Computed values

Se4 Te1 Ti2 V1 (P6₃/mmc, no. 194) / r²SCAN+rVV10 / total magnetic moment per atom 0.0 μB per atom
CdNi₂O₄ (cadmium nickel oxide) (I4₁/amd, no. 141) / a test of r²SCAN+U's magnetic order (no splitting calculated) (remark: not an altermagnet) / HSE06-calculated average altermagnetic (AM) splitting of opposite-spin bands 0.000 eV
YC (Cc) / r²SCAN+rVV10 / E_form -0.5 eV/atom
intermetallic Cs₃MgInSn₃ (P2₁2₁2₁, no. 19) / HSEsol / average volume per atom 45 Å3/atom
C2 Co3 Cr6 Ni1 Si2 (R3̄m, no. 166), double counting: fixed, bands: pbesol, kelvin: 600 / PBEsol+DMFT at 600 K with a fixed double counting, paramagnetic / PM-state E_gap (DMFT) 0.0 eV / ratio of the DMFT effective mass to the band mass 1.76 / DMFT electronic specific heat coefficient per formula unit 103.7 mJ/(mol K²) / largest long-lived local moment along one axis in paramagnetic DMFT 0.82 μ_B / largest unscreened (instantaneous) local moment along one axis within DMFT 2.15 μ_B
As1 Co4 Mn2 Si1 (P2₁/m, no. 11), (001) surface plane / r2SCAN / workfunction 3.8 eV
Bi₃NiO₆ (bismuth nickel oxide) (P1, no. 1) / r²SCAN+U+rVV10 / density ρ 8.79 g/cm^3 / formation energy ΔE_cp relative to the most competing phases 44 meV per atom
B2 C1 O6 Sb1 (P1, no. 1) / r²SCAN+rVV10 / average volume per atom 13 Å3/atom
SnIrO₄ (tin iridium oxide) (Pmmm, no. 47) / r²SCAN+rVV10 / E_form -1.4 eV/atom
Ba2RhO5 (Pnma), (102) surface / r2SCAN / surface formation energy 0.7 J/m²
Ag₂SnTe₃ (silver tin telluride) (C2/m, no. 12) / r²SCAN+rVV10 / E_form -0.1 eV/atom
SmTaON₂ (samarium tantalum oxynitride) (Pnma, no. 62) / r²SCAN+rVV10 / incompressibility 242 GPa
MgWMo₂Se₆ (magnesium tungsten molybdenum selenide) (Cmcm, no. 63) / r²SCAN+rVV10 / E_form -0.6 eV/atom
intermetallic NiPd₂Zn (P4/mmm, no. 123) / r2SCAN / total magnetic moment per atom 0.0 μB per atom
HgZn₂In₄Se₉ (mercury zinc indium selenide) (C2, no. 5), light: sun, lifetime: 1, gap: G0W0, bands: semilocal / a photovoltaic cell's simulation (drift-diffusion, with G0W0's gap and AMSET on r²SCAN's bands) / photovoltaic efficiency η in sunlight 17.5 % / open-circuit voltage under solar illumination 1.14 V / short-circuit current per unit incident power under solar illumination 188 mA/W / fill factor (FF) under sunlight 82 %
Tc (technetium) (Im3̄m, no. 229) / r2SCAN / average volume per atom 14 Å3/atom; vs observed: Tc (P63/mmc): volume = 14.30 Å³/atom (diffraction)
intermetallic Zr₃Bi₅ (P6/mmm, no. 191), no spin / r²SCAN+rVV10 / average volume per atom 36 Å3/atom
MoMn3As3 (C2/m) / r²SCAN+rVV10 / E_form -0.4 eV/atom
FeRu (P63/mmc) / r2SCAN / maximum local magnetic moment 2.94 μ_B / saturation magnetization 0.00 T / spin polarization ratio at the Fermi energy (absolute value) 0.00 % / E(lowest non-FM order) − E(FM) -186.9 meV per magnetic atom
Ti₃C₂ (titanium carbide) (P3̄m1, no. 164) / r2SCAN / total magnetic moment per atom 0.0 μB per atom
LiCl (F-43m) / HSE06 / computed band gap 7.5 eV; vs observed: LiCl (Fm-3m): band gap = 9.4 eV
Gd4O5 (P42mc) / r2SCAN / E_form -3.4 eV/atom
B4 Be1 C4 Mg1 (Cm, no. 8), (010) surface plane / r²SCAN+rVV10 / surface formation energy 2.5 J/m²
Ca7B2 (P4/mmm) / r2SCAN (remark: the magnetic order is undecided) / total magnetic moment per atom 0.0 μB per atom
ZrSe4 (P21) / r²SCAN+rVV10 / E_form -1.0 eV/atom
NiPt₅Sb (nickel platinum antimonide) (P4/mmm, no. 123) / PBEsol+DMFT at 600 K with a fixed double counting / magnetic-ion character at the poorer band edge in DMFT, set to 0 if gapless or if a wide band determines the gap 0.00 %
intermetallic TaFePt₂ (I4/mmm, no. 139) / r2SCAN / maximum local magnetic moment 2.90 μ_B / saturation magnetization 0.51 T / spin polarization ratio at the Fermi energy (absolute value) 43 % / E(lowest non-FM order) − E(FM) 132.4 meV per magnetic atom
half-Heusler LiMgP / r²SCANh / average volume per atom 18 Å3/atom
HgZn₂O₃ (mercury zinc oxide) (Cmc2₁, no. 36) / r²SCAN+rVV10 / computed band gap 0.0 eV
Al2RuO5 (Pnnm) / r2SCAN / average volume per atom 12 Å3/atom
intermetallic MgNi₃Pd₄ (P4/mmm, no. 123) / r2SCAN / computed band gap 0.0 eV
Ti3Al (P63/mmc) / r2SCAN / total magnetic moment per atom 0.0 μB per atom